When WMo3VC5 in Amm2 is calculated with PET-OMat-S (machine-learned potential), the atomic volume is 10 Å³/atom.
We ran DFT-PBEsol on B19 WIr in Pmma (+1.2% uniaxial strain along [001]) and found that its DOS near EF (about ±0.2 eV) is 0.638 states/eV per atom, its E_strain is 3.428 meV atom⁻¹ and its uniaxial tensile stress (negative in compression) is 6.183 GPa.
We ran hybrid DFT (HSE06) on Pt4ZrSTe9 in Cm, No. 8 (in the unit cell of Hf4ZrSTe9) and found that its DOS near EF (about ±0.4 eV) is 0.193 states/eV per atom.
We ran DFT (LDA) on MgAgAs-type TiPtGe and found that its calculated bandgap energy is 0.9 eV.
We ran r2SCAN+D3(BJ)-ATM on CO2 in Pbcn (at 6 GPa) (remark: doubtful) and found that its hole conductivity effective mass (directional harmonic mean) is 2.063 mₑ.
We ran PBEsol+DMFT on Mn3P in Cmcm (-1.6% uniaxial strain along [010]) and found that its calculated bandgap energy is 0.0 eV. When unstrained Mn3P (I-4) is measured, the band gap is 0 eV (a metal, no gap).
We ran MACE-MPA-0 (machine-learned potential) on Ti3V2 in R-3m, No. 166 and found that its VRH shear modulus G is 32.31 GPa, its VRH Young's modulus is 87.80 GPa, its elastic constant C11 is 157.3 GPa, its elastic constant C12 is 76.29 GPa, its elastic constant C13 is 84.37 GPa and its elastic constant C33 is 130.4 GPa.
We ran HSE06+D3 on C8H4N2Se2 in P21/c, No. 14 and found that its average distance from the Se site to its 2 nearest neighbors is 1.873 angstrom.
When C6H4S4 in P21/c, No. 14 (under 4.5 GPa pressure) is calculated with HISS, the calculated minimum direct band gap is 2.119 eV and the hole conductivity effective mass (directional harmonic mean) is 1.429 mₑ.
When CuIr7 in Fm-3m, No. 225 ((001) plane strained biaxially by -1%) is calculated with DFT-PBEsol, the DOS near EF (about ±0.2 eV) is 1.308 states/eV per atom, the E_strain is 4.658 meV atom⁻¹ and the mean in-plane normal stress in the tension-positive convention is -5.528 GPa.
We ran TM on PtTeSe in P-3m1, No. 164 and found that its DOS near EF (about ±0.4 eV) is 0.345 states/eV per atom.
When LaCo6As2 in P4/mmm, No. 123 is calculated with BEEF-vdW, the DOS near EF (about ±0.2 eV) is 0.966 states/eV per atom, the near-EF spin polarization is -58.27 % and the max. atomic spin moment ms is 1.921 Bohr magnetons.
When C4H10N2S4 in P21/c, No. 14 is calculated with HSE06+D3(BJ), the calculated bandgap energy is 1.4 eV.
When PtTiGeSi in P4mm, No. 99 is calculated with hybrid DFT (HSE06), the DOS near EF (about ±0.2 eV) is 0.598 states/eV per atom and the Fermi velocity averaged over the Fermi surface is 4.672 10⁵ m/s.
We ran DFT (LDA) on Al3B4P5As2 in Imm2 (+1.5% biaxial strain in the (010) plane) (remark: doubtful: the gap is so narrow that the bands may be crossed or inverted) and found that its calculated bandgap energy is 0.1 eV.
When HfMn2AsP in P4/nmm is calculated with DFT-PBEsol, the total magnetic moment per atom is 0.3 μ_B/atom.
We ran MACE-MPA-0 (machine-learned potential) on Co7MnNi2 in P3m1, No. 156 and found that its atomic volume is 11 Å³/atom.
When URuB4 in Cmmm, No. 65 (+2% strain applied along the [001] axis) is calculated with DFT (r2SCAN), the longest U bond length in the first coordination shell is 3.110 angstrom and the mean strain normal to the load axis is -0.453 %.
When TaVAl6 in Amm2, No. 38 is calculated with PET-OMAD-S (machine-learned potential), the atomic volume is 15 Å³/atom.
When Pt2NiCu3 in C2/m, No. 12 is calculated with PET-OMat-S (machine-learned potential), the softest optical mode frequency at q = 0 (negative if unstable) is 83.02 1/cm.
We ran PBEsol+SOC on TlCoCl3 in P63/mmc, No. 194 (up-down-up-down spin configuration) and found that its total magnetic moment per atom is 0.0 μ_B/atom.
We ran MACE-MPA-0 (machine-learned potential) on Ba5P2OSe in P4/mmm, No. 123 and found that its elastic constant C44 is 16.12 GPa, its isotropic Poisson ratio (VRH) is 0.276, its longitudinal wave speed cL in a polycrystal is 3.911 km s⁻¹, its shear sound speed (polycrystalline) is 2.176 km s⁻¹ and its Debye temperature ΘD from the average sound velocity is 222.1 K.
We ran DFT (r2SCAN) on CaPt4In2Sn in R-3m, No. 166 (remark: doubtful: it includes the strain energy of another functional's geometry) and found that its E_form is -0.6 eV per atom.
We ran DFT-PBEsol on BaPtN in P42/mmc, No. 131 and found that its bulk elastic modulus is 105 GPa.
When alpha′-CoFe ((110) plane strained biaxially by +4.5%) is calculated with HSEsol, the DOS near EF (about ±0.2 eV) is 0.152 states/eV per atom, the near-EF spin polarization is 53.17 % and the max. atomic spin moment ms is 3.323 Bohr magnetons. Experimentally, unstrained CoFe (ordered CsCl type, Pm-3m) has an ordered moment of 3.05 μB (for Fe, approximate).
We ran DFT-PBEsol on ordered Ge0.125Si0.875 in I-42m, No. 121 (remark: without LO-TO splitting) and found that its highest optical phonon frequency at Γ is 501 1/cm.
We ran hybrid DFT (HSE06) on B1 InP and found that its atomic volume is 21 Å³/atom. In the lab, InP (F-43m) shows a volume of 25.03 Å³/atom (diffraction).
When ordered Ta1.5Nb0.5O5 in Cm, No. 8 ((001) plane strained biaxially by +0.8%) is calculated with DFT (r2SCAN), the atomic volume is 14 Å³/atom.
We ran SevenNet-0 (machine-learned potential) on InSbP2O8 in C2/m, No. 12 (remark: without LO-TO splitting) and found that its highest optical phonon frequency at Γ is 1153 1/cm.
We ran HSE06+D3(BJ) on C2H4Sb4 in Cc (at 1.5 GPa) and found that its calculated minimum direct band gap is 0.882 eV.
We ran rev-vdW-DF2 on ordered Cs0.5Na0.5Br in P4/nmm, No. 129 ((001) plane strained biaxially by +0.75%) and found that its calculated bandgap energy is 3.7 eV.
When Na2SrMnP2O8 in P-3m1 is calculated with DFT-PBEsol, the calculated bandgap energy is 2.0 eV.